DFT results

| Formula | Symmetry | Case | Theory | Result | measured |
|---|---|---|---|---|---|
| InGaAlN3 | P3m1 | +1.5% biaxial strain in the (0001) plane | DFT-r2SCAN | effective mass of electrons 0.18 m₀ | - |
| Ir3Ge7-type molybdenum antimonide | - | - | DFT-PBE | cell parameter a 9.666 Å; volumetric mass density 8.387 g/cm^3; average distance from each atom to its closest neighbor 2.827 Å; minimum first-shell distance around Mo 2.814 Å; longest center-to-vertex distance in the Mo coordination polyhedron 3.047 Å | a = 9.559 Å (cubic Ir3Ge7-type, single crystal, X-ray diffraction) |
| tetragonal ordered BaZr0.5Ti0.5O3 | P4mm | on the lattice of Pb2ZrTiO6 | DFT (LDA) | average distance from each atom to its closest neighbor 2.118 Å; average of the 4 shortest interatomic distances from the Ba site 2.750 Å | - |
| tetragonal Fe3PtNi | P4mm | +2.4% uniaxial strain along [001], other dimensions held | DFT-PBEsol | average distance from each atom to its closest neighbor 2.522 Å; minimum first-shell distance around Pt 2.656 Å; longest center-to-vertex distance in the Pt coordination polyhedron 2.687 Å | - |
| hexagonal HfSiC2 | P63mc | +0.5% biaxial strain in the (0001) plane | DFT-PBE | lowest ω_opt(Γ) (< 0 if imaginary) 25.81 cm-1 | - |
| rhombohedral Cs4MnAs2Cl12 | R-3m | -1.5% uniaxial strain along [1-100] | DFT-PBE | computed energy band gap 1.8 eV | - |
| tetragonal Sc2MnFeSi2 | P-4m2 | on the lattice of La2MnFeSi2 | DFT-PBEsol | average DOS within approximately ±0.2 eV of the Fermi level 1.084 states/eV per atom | - |
| VSiC2 | P3m1 | - | SevenNet-0 (machine-learned potential) | lowest ω_opt(Γ) (< 0 if imaginary) 62.87 cm-1 | - |